Simulation summary

According to DD-r²SCANH with spin-orbit coupling, SnSi2O6 (C2/c, monoclinic) has an excess of the least direct gap over the band gap by DD-r2SCANH of 0.08 eV.
At the an optimally tuned hybrid with spin-orbit coupling level, CdZn2S3 (Cc, monoclinic) shows a calculated band gap of 3.43 eV.
At the r²SCAN level, Cu2ZnSiTe2Se2 (C2) shows a volume of 23.8 Å³ per atom.
According to r²SCAN, Ba24Te15SeO72 (P3m1, trigonal) has a volume of 15.2 Å³ per atom.
At the RPBE level, PrNi4B (0001) (P6/mmm, hexagonal) shows an adsorption energy of H by RPBE of -0.73 eV.
According to r²SCAN+rVV10, Ag4SiO4 (P4_2/n, tetragonal) has a net magnetic moment of 0.00 μB per atom.
According to r²SCAN, CaCu5-type ThNi5 (21-31) has a work function of 4.01 eV.
According to r²SCAN, against HSE06's band edges, a silicon-for-nitrogen substitution (Si_N) in Mg8ZnN6 (P6_3/mcm, hexagonal) has a defect's donor level, below the conduction-band bottom of 1.30 eV, a defect's acceptor level, above the valence-band top of 1.36 eV and a defect's deepest level, from the nearer band edge of 0.88 eV.
At the r²SCANh level, BiGa2S4 (P4/nnc, tetragonal) shows a net magnetic moment of 0.00 μB per atom.
According to r²SCAN, Zr2Te3 (R-3, rhombohedral) has a formation energy of -1.07 eV per atom.
At the r²SCAN level, Fe3Rh4Si (I4/mmm, tetragonal) shows a formation energy of -0.41 eV per atom.
According to r²SCAN, CaRuPF (P4/nmm) has a net magnetic moment of 0.00 μB per atom.
According to PBEsol, ScNiP (101) (Pnma, orthorhombic) (spin-unpolarized) has a surface energy of 1.79 J/m².
According to r²SCAN, Ge2TcSi21O48 (P1, triclinic) (remark: the magnetic order is undecided) has a largest atomic moment of 0.49 μB, a magnetisation of 0.01 T and a lead of parallel spins over the best other order of 0.0 meV per magnetic atom.
According to HSE06, Bi3InSe6 (R3m, rhombohedral) has a calculated least direct gap of 0.98 eV and a calculated band gap with spin-orbit coupling of 0.31 eV. In the lab, Bi1.5In0.5Se3 (alloy, R-3m) shows a band gap of 0.6 eV (film, optical).
According to r²SCAN, CeB12 (111) (Fm-3m, cubic) has a surface energy of 2.95 J/m².